Computed values

Calculations on Co4N in Pm-3m with AM05 yield a volume per atom of 9.8 A^3/atom.

Calculations on Ti2In in Cmcm (-2.25% biaxial strain in the (001) plane, other dimensions held) with DFT-r2SCAN yield a N(E) within ~0.2 eV of E<sub>F</sub> of 0.797 states/eV per atom, an E<sub>strain</sub> of 17.51 meV/atom and a mean in-plane stress σ<sub>∥</sub> (positive = tensile) of -7.229 GPa.

Calculations on rock-salt BaO in #225 ([001] axis strained uniaxially by +0.8%) with DFT-r2SCAN yield an E<sub>strain</sub> of 0.441 meV/atom and an applied uniaxial stress (σ > 0 for tension) of 0.813 GPa.

With DFT-PBEsol, we obtain for Cu<sub>2</sub>CdI<sub>4</sub> in #121 a m<sub>h</sub>* (harmonic average over directions) of 0.530 m_0, a Voigt–Reuss–Hill shear modulus of 10.15 GPa, a polycrystalline Young's modulus (Hill) of 26.30 GPa, an elastic stiffness c11 of 32.08 GPa and an elastic stiffness c12 of 20.83 GPa.

With DFT-PBEsol, we obtain for LaRhTe in F-43m a compression modulus of 98 GPa.

Calculations on CrB-type VB in #63 ([010] axis strained uniaxially by -1.6%) with MN12-L yield a N(E) within ~0.2 eV of E<sub>F</sub> of 0.270 states/eV per atom and a mean Fermi velocity ⟨v<sub>F</sub>⟩ of 4.078 10⁵ m/s.

Calculations on Cd<sub>3</sub>SnSeTe<sub>3</sub> in #160 (lattice parameters set to Cd<sub>3</sub>ZnSeTe<sub>3</sub> values) with DFT-HSE06 yield a calculated band-gap energy of 0.80 eV.

With G0W0+BSE, we obtain for CsI<sub>2</sub> in #12 an exciton binding energy (lowest direct state) of 1.145 eV.

With HISS, we obtain for Ba<sub>2</sub>MgB<sub>2</sub>O<sub>6</sub> in #166 a calculated band-gap energy of 7.59 eV.

With SevenNet-0 (machine-learned potential), we obtain for Heusler MgNi<sub>2</sub>Sb (remark: without LO-TO splitting) a highest-frequency Γ mode without LO–TO splitting of 270 cm-1.

Calculations on CoB in #62 with PBEsol+SOC yield a N(E) within ~0.2 eV of E<sub>F</sub> of 0.210 states/eV per atom.

With WC, we obtain for CaMg<sub>2</sub>Pt<sub>3</sub> in #123 (lattice parameters set to CaMg<sub>2</sub>Au<sub>3</sub> values) a N(E) within ~0.2 eV of E<sub>F</sub> of 0.414 states/eV per atom.

Calculations on HfMoN<sub>2</sub> in #58 with DFT-r2SCAN yield a volume per atom of 10.9 A^3/atom.

Calculations on MgLaPdAg in #160 with SevenNet-0 (machine-learned potential) yield an elastic stiffness c44 of 19.83 GPa, a Poisson's ratio ν<sub>H</sub> in the Hill approximation of 0.379, a longitudinal wave speed c<sub>L</sub> in a polycrystal of 3.515 km s⁻¹, a polycrystalline transverse sound velocity of 1.550 km s⁻¹ and a θ<sub>D</sub>^el of 182.9 K.

With DFT-HSE06, we obtain for LiCa<sub>2</sub>AgBr<sub>6</sub> in #146 ([1-100] axis strained uniaxially by +1.5%) a softest optical mode frequency at q = 0 (negative if unstable) of 36.52 cm-1.

Calculations on Sb<sub>3</sub>AlNAs<sub>3</sub> in #8 (biaxially strained by +1.5% in the (001) plane) with DFT-r2SCAN (remark: doubtful: it relaxed to a cell whose proportions differ from the given one's by over 8%) yield an E<sub>strain</sub> of 2.229 meV/atom and a mean in-plane stress σ<sub>∥</sub> (positive = tensile) of 0.876 GPa.

With DFT-HSE06, we obtain for WSn2 in I4/mcm a calculated band-gap energy of 0.00 eV.

With WC, we obtain for TaSi<sub>2</sub>C<sub>3</sub> in #119 a N(E) within ~0.2 eV of E<sub>F</sub> of 0.362 states/eV per atom.

Calculations on Sc<sub>3</sub>TiSn<sub>2</sub>N<sub>2</sub> in #156 with MACE-MPA-0 (machine-learned potential) yield an E<sub>f</sub> of -1.26 eV/atom.

Measurements on unstrained PbSe (Fm-3m) find a volume of 28.67 Å³/atom (298 K, diffraction). Calculations on rock-salt PbSe (biaxially strained by +2.4% in the (110) plane) with vdW-DF2 yield a volume per atom of 33.9 A^3/atom.

As measured, Au3In (Pmmn) has a volume of 17.98 Å³/atom (diffraction). With HSEsol+SOC, we obtain for Au<sub>3</sub>In in #139 a volume per atom of 17.6 A^3/atom.

With PET-MAD-S 1.6 (machine-learned potential), we obtain for HfWCu in #129 a compression modulus of 161 GPa.

With SCAN, we obtain for Nb2PtSi2 in Immm a volume per atom of 15.1 A^3/atom.

With DFT-PBEsol, we obtain for TiMo5Al2C4 in P3m1 (on the lattice of TiNb5Al2C4) a N(E) within ~0.4 eV of E<sub>F</sub> of 0.705 states/eV per atom.